Computed values

Formula, Space group, Case, Theory, Remark, Calculated band gap [eV], experiment
ordered Si0.5Ge0.5(100) surface, "Imm2, no. 44", 3.9 Å film with H-terminated surfaces, HSE06@PBE, -, 2.86, "Si0.5Ge0.5 (alloy, amorphous): optical gap 1.43 eV (film, hydrogenated a-Si,Ge:H, about 50 at.% Ge, magnetron sputtered, Tauc plot)"
PbSSeZn(11-20) surface, "P3m1, no. 156", 7.9 Å thick, MS2, "doubtful: the cells may differ in a second way, such as a distortion that only some of them made, so their differences needn't come from the stated change", 1.68, -
ordered Mg0.5Cd0.5Te, "P3m1, no. 156", -, PBE+D4, -, 1.41, -
orthorhombic tridymite (O2Si), "C2221, no. 20", -, HSE06@PBE, -, 7.26, "O2Si (amorphous, fused silica): band gap 9.0 eV (298 K)"
chalcopyrite AgGaS2(110) surface, "I-42d, no. 122", 10.0 Å thick, r2SCAN, -, 2.10, "bulk AgGaS2 (chalcopyrite, I-42d): band gap 2.7 eV (298 K)"
AsO10PSb2, "C2, no. 5", -, HSE06@PBE, -, 3.89, -
CCsNS(100) surface, "Pnma, no. 62", 11.9 Å thick, PBE0@PBE, -, 5.87, -
Ge2SSe, P21/m, -, GLLB-SC, -, 1.67, "Ge2SSe (alloy, Pnma): band gap 1.28 eV (optical absorption)"
Ti2Zr(11-20) surface, "P-6m2, no. 187", 11.7 Å thick, LDA, -, 0.00, -
Hf2Sn2Se3S5, Cm, "sheet, 1 layer", HSE03, -, 0.55, -
ordered In0.5Ga0.5N, -, "(11-20) slab, ca. 8 Å thick, in the ordered crystal's own setting, outermost In sites occupied by As", PBE0@PBE, -, 2.75, -
NiS, "P42/mmc, no. 131", -, SCAN, doubtful: the gap is so narrow that the bands may be crossed or inverted, 0.13, "NiS (hexagonal NiAs-type, low-temperature phase, P63/mmc): band gap 0.15 eV (single crystal, optical reflectivity)"